First-principles data

Bi2FeAlO6 [R3]
functional: DFT-LDA
remark: not the ground state; doubtful
m_h* (harmonic average over directions): 4.313 m_0

AlB2N3 [P3m1]
functional: WC
remark: doubtful: it includes the strain energy of another functional's geometry
formation energy per atom: -0.7 eV/atom

Pt3NiGeSi3 [Pm], +2% uniaxial strain along [100]
functional: MACE-MPA-0 (machine-learned potential)
E(ε) − E(0): 2.698 meV/atom
uniaxial stress (+ tensile, − compressive): 2.821 GPa

lanthanum cadmium germanide LaCd2Ge2 [P-3m1]
functional: DFT (PBEsol)
formation energy per atom: -0.4 eV/atom

Pt-Cu compound PtCu2 [C2/m], (001) plane strained biaxially by +3%
functional: DFT-LDA
DOS within ~0.2 eV of E_F: 0.406 states/eV per atom
E(ε) − E(0): 20.31 meV/atom
average of the two in-plane principal stresses (tension taken as positive): 8.597 GPa

Mn3Ni9Ga4 [P4/mmm], +0.8% biaxial strain in the (001) plane
functional: PET-OMat-S (machine-learned potential)
cell volume per atom: 12 A^3/atom

rock-salt TiN [Fm-3m], -2% uniaxial strain along [001]
functional: PW91
remark: without LO-TO splitting
highest Γ-point phonon frequency: 565 cm-1

cubic SrTiO3 [Pm-3m], +1.2% uniaxial strain along [111]
functional: DFT (PBEsol)
cell volume per atom: 12 A^3/atom
expt.: unstrained SrTiO3 (Pm-3m): volume 11.91 Å³/atom (diffraction)

t-tellurium, (0001) plane strained biaxially by +0.8%
functional: PET-MAD-S 1.6+D3(BJ) (machine-learned potential)
remark: without LO-TO splitting
highest Γ-point phonon frequency: 137 cm-1
expt.: unstrained Te (P3121): highest zone-centre phonon 141.2 cm⁻¹ (powder, Raman)

Si8C7Ge [Pm], (100) plane strained biaxially by +2%
functional: DFT (PBEsol)
DOS within ~0.4 eV of E_F: 0.080 states/eV per atom
average of the two in-plane principal stresses (tension taken as positive): 7.397 GPa

rhenium boride Re3B [Cmcm]
functional: DFT-LDA
cell volume per atom: 12 A^3/atom
expt.: volume 12.21 Å³/atom (diffraction)

BiInSb2Se6 [R3m], at 2 GPa
functional: PBE+D3(BJ)
unit-cell edge length a: 4.010 Å
unit cell dimension c: 54.55 Å
ρ_calc: 6.829 g/cc
⟨d_NN⟩: 2.797 Å
mean first-shell distance ⟨R⟩ for the Se site: 2.864 Å

sulfur [P3_121]
functional: DFT-LDA
remark: doubtful: it relaxed to a cell whose proportions differ from the given one's by over 8%
cell volume per atom: 21 A^3/atom
expt.: S (Fddd): volume 25.32 Å³/atom (diffraction)

tungsten molybdenum vanadium sulfide WMo2VS8 [Pmm2], (100) plane strained biaxially by -0.75%
functional: GFN1-xTB (tight binding)
DOS within ~0.4 eV of E_F: 0.437 states/eV per atom
E(ε) − E(0): 0.693 meV/atom
average of the two in-plane principal stresses (tension taken as positive): -0.921 GPa

GeBi2Te4, 2D sheet, biaxial strain ε_∥ = +3%
functional: DFT (PBEsol)
calculated electronic band gap: 0.0 eV

SnO2 [P3121]
functional: GW (G0W0 from PBE)
calculated electronic band gap: 3.3 eV
expt.: SnO2 (tetragonal, P42/mnm): band gap 3.6 eV

Ti2MoCo [P4/mmm]
functional: DFT (PBEsol)
unit-cell edge length a: 3.040 Å
unit cell dimension c: 6.054 Å
ρ_calc: 7.440 g/cc
⟨d_NN⟩: 2.613 Å

β-tin nitride
functional: DFT (PBEsol)
lowest optical phonon frequency at Γ (imaginary shown as negative): 32.06 cm-1

IrCS4 [P21/c], -0.75% uniaxial strain along [100]
functional: DFT (PBE)
DOS within ~0.4 eV of E_F: 0.133 states/eV per atom

L10 MnGa [P4/mmm], (001) plane strained biaxially by +1.5%, remaining dimensions unchanged
functional: DFT-LDA
net magnetic moment μ: 1.3 μB per atom

dhcp copper, ε_[11-20] = +1%, uniaxial
functional: DFT-LDA
lowest optical phonon frequency at Γ (imaginary shown as negative): 83.58 cm-1

BST50 [Cm], (001) plane strained biaxially by +3%
functional: rigid-ion Morse (force field)
remark: doubtful
E(ε) − E(0): 14.97 meV/atom
average of the two in-plane principal stresses (tension taken as positive): 6.109 GPa

Cs2Zn2Cl3Br3 [P-6m2], (10-10) plane strained biaxially by -1.2%
functional: DFT (PBE)
remark: doubtful
m_h* (harmonic average over directions): 1.028 m_0

CaMg2Bi2 [P-3m1], -1.5% uniaxial strain along [11-20]
functional: DFT (PBEsol)
E(ε) − E(0): 1.341 meV/atom
uniaxial stress (+ tensile, − compressive): -0.912 GPa

tin carbide Sn3C [P3m1]
functional: vdW-DF
formation energy per atom: 0.6 eV/atom

calcium bismuth tantalum oxide Ca2BiTaO6 [I4/m]
functional: DFT (PBE)
cell volume per atom: 14 A^3/atom

calcium molybdenum iron silicide Ca2MoFeSi2 [P-4m2], under 6 GPa pressure
functional: DFT (PBEsol)
cell volume per atom: 18 A^3/atom

β-bismuth monoiodide, ε_[100] = +3%, uniaxial
functional: PBE+D3(BJ)
calculated minimum direct energy gap: 0.653 eV
expt.: BiI (C2/m): band gap 0.12 eV (at 316 K, by angle-resolved photoemission, on a single crystal)

Ta2O5 [Cmmm], +3% uniaxial strain along [001], other dimensions held
functional: HSE06@PBE
calculated minimum direct energy gap: 4.249 eV
expt.: unstrained Ta2O5 (Amm2): band gap 4.0 eV (powder, diffuse reflectance)

AlB3N4 [Amm2], at 0.5 GPa
functional: rVV10
unit-cell edge length a: 2.651 Å
b-axis lattice constant: 12.92 Å
unit cell dimension c: 9.430 Å
ρ_calc: 2.374 g/cc
⟨d_NN⟩: 1.518 Å
min. N–1NN distance: 1.366 Å

TiGeO4 [P-4m2]
functional: GW (G0W0 from PBEsol)
calculated minimum direct energy gap: 3.330 eV

L10 NiFe [P4/mmm]
functional: DFT (PBE)
compression modulus: 186 GPa